Simulation summary

Au$_{2}$Se$_{3}$O$_{10}$ (Cmc2$_{1}$, #36), arsenic-for-selenium substitution; the study of a defect (r²SCAN+rVV10, against HSE06's band edges); defect's formation energy in mid-gap, under the growth that favours it: 1.65 eV
erbium titanium germanide ErTiGe (P4/nmm, #129); r2SCAN (remark: 4f moments left out); net magnetic moment: 0.17 μB per atom [expt.: saturation moment per atom 2.767 μB (polycrystal, in a saturating field, 2 K, magnetisation isotherm up to 7 T)]
indium selenide InSe$_{3}$ (P1, #1), neutral selenium vacancy, Se-rich chemical potentials; r²SCAN+rVV10; formation energy: 0.14 eV
hafnium germanide HfGe (Cmcm, #63), (001) surface plane; r2SCAN; surface energy: 1.52 J/m²
AgHg2AlSe4 (I-4); r²SCAN+rVV10; net magnetic moment: 0.00 μB per atom
HgPbAg$_{2}$SeS$_{3}$ (Cm, #8); r²SCAN+rVV10; bulk modulus: 49 GPa
erbium oxyselenide (P$\bar{3}$m1, #164); r2SCAN; formation energy: -3.48 eV per atom
scandium titanium nitride ScTi$_{4}$N$_{6}$ (Cmcm, #63); r2SCAN; bulk modulus: 245 GPa
Ag$_{2}$C$_{6}$H$_{3}$O$_{4}$SBr·H$_{2}$O (P2$_{1}$/c, #14); HSE06; calculated least direct gap: 3.54 eV; calculated band gap with spin-orbit coupling: 3.53 eV
zinc gallium selenide (P$\bar{4}$2m, #111); r2SCAN; formation energy: -0.76 eV per atom
europium dicarbide (I4/mmm, #139); r2SCAN; elongation of the equilibrium shape: 1.38; flatness of the equilibrium shape: 1; share of the equilibrium shape on its main form of face: 73 %; mean surface energy of the equilibrium shape: 0.61 J/m²; formation energy of a 5 nm particle: -0.093 eV per atom; sphericity of the equilibrium shape: 0.80
Mg4HfTi5O16 (Cm); r²SCANh; calculated least direct gap: 4.19 eV; calculated band gap with spin-orbit coupling: 4.08 eV; density: 4.45 g/cm³; energy above competing phases: 79 meV/atom
lanthanum titanium oxide La$_{4}$Ti$_{3}$O$_{12}$ (R$\bar{3}$, #148); r2SCAN; depth of the self-trapped electron's level: 1.27 eV; electron self-trapping energy: 0.50 eV
titanium sulfide Ti$_{3}$S (Cmcm, #63); r2SCAN; bulk modulus: 149 GPa
LaBr$_{2}$F (P6$_{3}$/mmc, #194); HSE06; calculated band gap: 5.11 eV
indium gallium aluminum nitride In$_{24}$GaAl$_{7}$N$_{32}$ (P1, #1), (1$\bar{1}$1) surface plane; r2SCAN; surface energy: 1.55 J/m²
tetragonal triiron boride (I$\bar{4}$, #82), (110) surface plane; r2SCAN; adsorption energy of O by r2SCAN: -0.96 eV; adsorption energy of N by r2SCAN: -1.01 eV; adsorption energy of N less that of O by r2SCAN: -0.049 eV
potassium copper telluride KCuTe (P6$_{3}$/mmc, #194), gap: HSE06, wavelength: 589, thickness: 500; HSE06 (with r²SCAN's spin-orbit coupling added); calculated band gap with spin-orbit coupling: 1.63 eV; calculated excess of the least direct gap over the band gap with spin-orbit coupling: 0.00 eV
intermetallic ZrRhZn (Cmcm, #63); r2SCAN; volume: 16.8 Å³ per atom
CdFeCl4 (P-42c); r²SCAN+U+rVV10; density: 3.18 g/cm³; energy above competing phases: 110 meV/atom
calcium metasilicate (P2$_{1}$/c, #14); HSE06; calculated band gap: 6.80 eV
calcium tin oxide CaSnO$_{2}$ (Pmmn, #59); r²SCAN+rVV10 (remark: no self-trapped carrier was found); hole self-trapping energy: 0.00 eV
barium gallium nitride BaGaN (C2/m, #12); r2SCAN; volume: 23.6 Å³ per atom
AlZnON (Pna2$_{1}$, #33); HSE06; calculated band gap: 3.60 eV
Ni$_{7}$GeC$_{32}$O$_{32}$ (R3, #146); HSE06; calculated band gap: 2.24 eV
AuW7Se16 (Cm); r²SCAN+rVV10 (remark: the magnetic order is undecided); largest atomic moment: 0.24 μB; magnetisation: 0.01 T; size of the spin polarisation at Fermi level: 9 %; lead of parallel spins over the best other order: 0.0 meV per magnetic atom
silver tin arsenide AgSn$_{2}$As$_{3}$ (Cc, #9), (010) surface plane; the study of adsorption in HSE06+D4 (starting from r²SCAN+rVV10's structures); adsorption energy of COOH by HSE06+D4: -0.72 eV; adsorption energy of COOH less that of HCOO by HSE06+D4: 0.31 eV; adsorption energy of HCOO by HSE06+D4: -1.03 eV
24R-SiC (R3m), Fe on Si's site; the study of a defect (r²SCAN, along one configuration coordinate); width of the defect's emission band at half its height, at 300 K: 0.39 eV; defect's Huang-Rhys factor: 3.1
tungstenite (tungsten disulfide) (P6$_{3}$/mmc, #194), carriers: holes; HSE06 with spin-orbit coupling where it matters, averaged at 300 K, over all directions; mean hole mass in HSE06: 0.62 mₑ [expt.: WS2 (single-layer 2H, P63/mmc): hole mass 0.45 m_e (monolayer, doped, 85 K, ARPES)]
intermetallic CaYIr$_{4}$ (F$\bar{4}$3m, #216), (211) surface plane; r²SCAN+rVV10; surface energy: 2.38 J/m²
thallium copper zirconium telluride Tl$_{2}$Cu$_{2}$ZrTe$_{4}$ (C222, #21); r²SCAN+rVV10; volume: 29.1 Å³ per atom
foordite tin niobate; r²SCAN+rVV10; calculated band gap: 1.88 eV [expt.: optical gap 2.3 eV (powder, diffuse reflectance)]